Calculated properties

MS-B86bl run on InPd3Sr2 (R-3m, rhombohedral) finished: average volume per atom = 22.1 Å3/atom
PET-OMAD-S+D3(BJ) (machine-learned potential) run on CaCl2-type O2Pt, under uniaxial strain of -3% in the [001] direction finished: average volume per atom = 10.3 Å3/atom
PET-OMat-S+D3(BJ) (machine-learned potential) run on ordered In0.5Al0.5P (P-4m2, tetragonal) finished: average volume per atom = 22.7 Å3/atom
r²SCAN+SOC run on ScPt2Ga (P63/mmc) finished: average volume per atom = 17.0 Å3/atom
r2SCAN run on Hf2Cr3Pt (R-3m) finished: average volume per atom = 15.2 Å3/atom
r²SCAN+D3(BJ) run on BrIIn2S2 (Pmm2, orthorhombic) finished: average volume per atom = 28.6 Å3/atom
PET-OMAD-S+D3(BJ) (machine-learned potential) run on Hf2SSe5Sn (P3m1, trigonal) finished: average volume per atom = 22.7 Å3/atom
BEEF-vdW run on Ga8N5P3 (P3m1, trigonal) finished: average volume per atom = 15.0 Å3/atom
PBEsol run on MoN6Nb5 (P-6m2, hexagonal) finished: average volume per atom = 10.3 Å3/atom
r²SCAN+rVV10 run on CdSe2Sn (P6_3mc, hexagonal) finished: average volume per atom = 29.1 Å3/atom
rev-vdW-DF2 run on zinc-blende CdS (F-43m) finished: average volume per atom = 25.6 Å3/atom; vs measured: volume = 24.81 Å³/atom (diffraction)
HSE06 run on hexagonal antiperovskite Ba3BiN finished: average volume per atom = 34.3 Å3/atom